DFT results

Crystal; Symmetry; Case; experimental value; Functional; Result
PdTa2S3Se3; Cm, No. 8; neutral tantalum-site vacancy (VTa) (next to 3 S and 4 Se), supercell of 27 atoms; -; r2SCAN+D3(BJ); "mean outward shift of the defect site's first shell of neighbours 0.104 Å; largest shift of a host atom 0.691 Å"
c-elemental silicon; -; -; volume = 20.02 Å³/atom (diffraction); WC; volume 20.4 Å³ per atom